Calculated properties

chromium(III) tantalate (CrTaO4) in Cmmm, No. 65, (010)-oriented surface, t_film = 13.1 Å by PBEsol → E_vac − E_F 5.18 eV
TaNb2C3 in Immm, No. 71, (001)-oriented surface, t_film = 4.8 Å by PBE → E_vac − E_F 3.94 eV
ordered W0.5Mo0.5Se2, point defect Ta_W in a sheet, substitution level 1/6 by PBE → E_vac − E_F 5.29 eV
Ti3NbN4 in I4/mmm, No. 139, (100)-oriented surface, t_film = 8.6 Å by PBE → E_vac − E_F 2.80 eV
WMoTe4 in Pmn21, sheet, 2 layers by PBE+D3(BJ) (remark: doubtful: the result may have an error that comes from the set-up or the analysis) → E_vac − E_F 4.40 eV
FeGa3 in P42/mnm, (001) surface, 9.9 Å film by r²SCAN (remark: doubtful) → E_vac − E_F 4.67 eV
half-Heusler YNiBi, (110)-oriented surface, t_film = 6.8 Å by r²SCAN (remark: doubtful) → E_vac − E_F 3.65 eV
PtSn4 in Ccce, (001) surface, 9.8 Å film by LDA → E_vac − E_F 4.54 eV [experiment: PtSn4 (orthorhombic PtSn4, Ccce): work function = 4.7 eV (film, (010) face, photoemission secondary electron cut-off)]
Sc2VN3 in P-3m1, (10-10) surface, 7.9 Å film by LDA → E_vac − E_F 3.16 eV
NbIrSi in Pnma, (100) surface, 12.8 Å film by PBEsol → E_vac − E_F 4.86 eV
Ni3Sn2Bi2 in C2/m, No. 12, (001)-oriented surface, t_film = 15.6 Å by LDA → E_vac − E_F 4.43 eV
zirconium(IV) oxide (ZrO2), (100) film, about 7 Å thick, with sulfur in place of the outermost oxygen by r²SCAN → E_vac − E_F 4.39 eV
WMoSi4, (010) film, about 8 Å thick ({001} on the underlying tetragonal axes), with Ge for the outermost Si by PW91 → E_vac − E_F 4.39 eV
CuAl2-type Ta2Ni in I4/mcm, No. 140, (101)-oriented surface, t_film = 9.4 Å by PBE → E_vac − E_F 3.73 eV
IrCo4 in C2/m, No. 12, (001)-oriented surface, t_film = 5.4 Å by PBE → E_vac − E_F 4.40 eV
Zr, (11-20) film, about 8 Å thick, with Nb for the outermost Zr by PBEsol → E_vac − E_F 4.17 eV
fcc palladium, (111)-oriented surface, t_film = 9.1 Å by PBEsol → E_vac − E_F 5.40 eV [experiment: work function = 5.55 eV ((111) face)]
CaN2 in I4/mmm, (100) surface, 3.5 Å film by r²SCAN → E_vac − E_F 2.83 eV
Ti2CN in Pmmn, No. 59, (001)-oriented surface, t_film = 18.1 Å by PBEsol → E_vac − E_F 3.92 eV
indium metal (In), (111) film, about 9 Å thick, with antimony in place of the outermost indium by PBEsol (remark: doubtful) → E_vac − E_F 4.06 eV
half-Heusler TiPtGe, (110)-oriented surface, t_film = 8.5 Å by PBE → E_vac − E_F 4.22 eV
B2 iron rhodium in Pm-3m, No. 221, (110)-oriented surface, t_film = 12.8 Å by PBEsol → E_vac − E_F 4.88 eV
AgAuSn in I4mm, No. 107, (100)-oriented surface, t_film = 3.7 Å by revPBE → E_vac − E_F 3.91 eV
HfTi2V2N5 in Immm, No. 71, (001)-oriented surface, t_film = 7.5 Å by PBEsol → E_vac − E_F 3.23 eV
WPt in Pmma, No. 51, (001)-oriented surface, t_film = 5.0 Å by rev-vdW-DF2 → E_vac − E_F 5.34 eV
ScBiSb2Te6, point defect Cd_Sb (site 1 of 2) in a sheet, substitution level 1/4 by WC (remark: doubtful) → E_vac − E_F 5.07 eV
Ti2SiGe in C2/m, (010) surface, 9.1 Å film by LDA → E_vac − E_F 4.34 eV
1T-tantalum disulphide, sheet, 1-layer slab by optB88-vdW → E_vac − E_F 5.24 eV [experiment: TaS2 (P-3m1): work function = 5.2 eV]
NbMo in Cmmm, No. 65, (010)-oriented surface, t_film = 9.2 Å by AM05 → E_vac − E_F 4.11 eV
NbSn2S4Se2 in Cm, sheet, 2 layers by LDA (remark: doubtful) → E_vac − E_F 5.82 eV
Pt2Rh, (0001) film, about 14 Å thick ({111} on the underlying cubic axes) by PBE → E_vac − E_F 5.58 eV
CoAgAl2 in P4/mmm, No. 123, (110)-oriented surface, t_film = 4.0 Å by PBEsol → E_vac − E_F 4.59 eV